Li2BeSiO4 (Pc) was studied in HSE06, where its computed least direct gap equals 8.39 eV.
triclinic In15RhS8Se16 (P1, triclinic) was studied in r2SCAN+rVV10, where its formation energy equals -0.56 eV per atom.
Co in an interstitial position in orthorhombic AgPS (Pnma, orthorhombic) was studied in r2SCAN, against HSE06's band edges, where its defect's donor level, below the conduction-band bottom equals 0.81 eV and its defect's deepest level, from the nearer band edge equals 0.08 eV.
monoclinic Cd7Cu16MgS32Si8 (Cm, monoclinic) was studied in HSE06, where its density equals 4.11 g/cm³ and its energy above competing phases equals 0 meV/atom.
A (111) slab of tetragonal As2CuSb (I-42d, tetragonal) was studied in r2SCAN+rVV10, where its surface energy equals 0.64 J/m².
Within r2SCAN, the (10-1) surface of Ge5Te6 (C2) is found to have a surface energy of 0.20 J/m².
Within r2SCAN, tetragonal AsHfTi (I4/mmm, tetragonal) is found to have a magnetic moment of 0.00 μB per atom.
monoclinic Ga24Ge5O48Zr (P2/m, monoclinic) was studied in r2SCANh, where its computed band gap equals 4.12 eV.
Within HSE06, as a correction to r2SCAN+rVV10, a (010) slab of monoclinic AgN2O6 (C2/c, monoclinic) (remark: about 0.3 eV more on a face of like energy; a learned potential puts a cut that couldn't be used 0.08 J/m² lower) is found to have an ionisation energy by HSE06 of 7.72 eV and an electron affinity by HSE06 at the most stable face of 6.18 eV.
Within the Bethe-Salpeter equation (on r2SCAN's bands, from HSE06's gap), Mg3WN4 (Pmn21) (gap: HSE06) is found to have a photon energy of the first bright exciton (counted from HSE06's gap) of 3.92 eV.
Within r2SCAN+rVV10, cubic Pb15SbSe16 (Im-3m, cubic) is found to have a density of 8.11 g/cm³, an energy above competing phases of 27 meV/atom, a cohesive energy of 3.51 eV/atom and a states at Fermi level of 0.19 per eV per atom.
orthorhombic Ba2P2Zn (Ibam, orthorhombic) was studied in r2SCAN+rVV10, where its computed least direct gap equals 0.99 eV.
Within HSE06+D3, Ag2CdSnTe4 (I-42m) is found to have a computed least direct gap of 0.70 eV, a computed band gap with spin-orbit coupling of 0.46 eV, a density of 6.18 g/cm³ and an energy above competing phases of 51 meV/atom.
Within r2SCAN, cubic CdLu2O4 (Fd-3m, cubic) is found to have a formation energy of -3.05 eV per atom.
Within the study of a defect (r2SCAN, against HSE06's band edges), F in an interstitial position in cubic Ga5In3O12 (Ia-3d, cubic) is found to have a defect's formation energy in mid-gap, under the growth that favours it of 2.08 eV and an interstitial's formation energy in mid-gap, from its element of -0.75 eV.
Sr2GaSbO6 (I4/m) was studied in HSEsol, where its computed least direct gap equals 3.55 eV, its computed band gap with spin-orbit coupling equals 3.55 eV, its density equals 6.48 g/cm³ and its energy above competing phases equals -16 meV/atom. When it is measured, the band gap is 3.83 eV (B-site ordered tetragonal double perovskite, powder, 300 K, diffuse reflectance) and the density is 6.22 g/cm³ (tetragonal).
orthorhombic Co4O13Sr6 (Cmmm, orthorhombic) (double counting: following, kelvin: 600) was studied in PBEsol+DMFT at 600 K, paramagnetic, where its paramagnet's gap by DMFT equals 0.0 eV, its paramagnet's largest lasting local moment along one axis by DMFT equals 3.32 μB and its largest instantaneous local moment along one axis by DMFT equals 3.43 μB.
tetragonal AlGaP2 (P-4m2, tetragonal) was studied in DD-RSH-CAM with spin-orbit coupling, where its computed excess of the least direct gap over the band gap by DD-RSH-CAM equals 0.05 eV.
Within HSE06, monoclinic CuGaSSe (Cc, monoclinic) is found to have a computed least direct gap of 1.74 eV, a computed band gap with spin-orbit coupling of 1.72 eV, a density of 4.95 g/cm³ and an energy above competing phases of 6 meV/atom. In experiments on CuGaSSe (I-42d), the optical gap is 1.92 eV (absorption).
Within r2SCAN, LiN2 (P63/mmc) is found to have a density of 2.00 g/cm³, an energy above competing phases of -15 meV/atom, a cohesive energy of 4.00 eV/atom and a states at Fermi level of 0.29 per eV per atom.
Within r2SCAN, monoclinic Sb5Sc6Te (C2/m, monoclinic) is found to have a density of 5.48 g/cm³, an energy above competing phases of -3 meV/atom, a cohesive energy of 4.44 eV/atom and a states at Fermi level of 0.23 per eV per atom.
Within r2SCAN, a (10-13) slab of trigonal La3S2Te (P-3m1, trigonal) is found to have a surface energy of 0.74 J/m².
triclinic F48In8P7Rh (P1, triclinic) was studied in r2SCAN, where its density equals 3.73 g/cm³, its energy above competing phases equals 163 meV/atom and its cohesive energy equals 3.95 eV/atom.
Within r2SCAN+U+rVV10, a (001) slab of triclinic CrO6Zr2 (P-1, triclinic) is found to have a surface energy of 1.19 J/m².
Se in an interstitial position in orthorhombic Ga2La5Rh (Pbam, orthorhombic) was studied in r2SCAN (remark: with the framework broken), where its binding energy of one added Se atom equals 2.86 eV.
The (111) surface of Zr2AuBe2 (P4/mbm) was studied in r2SCAN, where its surface energy equals 2.16 J/m².
rhombohedral Bi4S3Te3 (R3m, rhombohedral) was studied in r2SCAN+D4, where its volume equals 30.6 Å³ per atom.
Within r2SCAN, rhombohedral Co6Nb5Ta2 (R-3m, rhombohedral) is found to have a density of 10.51 g/cm³, an energy above competing phases of 48 meV/atom, a cohesive energy of 5.98 eV/atom and a states at Fermi level of 0.90 per eV per atom.
He in an interstitial position in monoclinic O5Ru2 (C2/c, monoclinic) was studied in r2SCAN, where its change of the cell's net moment with one He atom added equals 0.00 μB.
A (010) slab of orthorhombic AgIn3Sb2Te2 (Cmm2, orthorhombic) was studied in r2SCAN+rVV10, where its surface energy equals 0.44 J/m².
Within the study of doping limits (r2SCAN, against HSE06's band edges), aragonite-type BO3Pr is found to have a p-type doping limit above the valence-band top of 0.85 eV.
Within r2SCAN, MnPd3Pt4 (I4/mmm) is found to have an elongation of the equilibrium shape of 1, a flatness of the equilibrium shape of 1.038, a mean surface energy of the equilibrium shape of 1.75 J/m², a formation energy of a 5 nm particle of -0.054 eV per atom and a sphericity of the equilibrium shape of 0.93.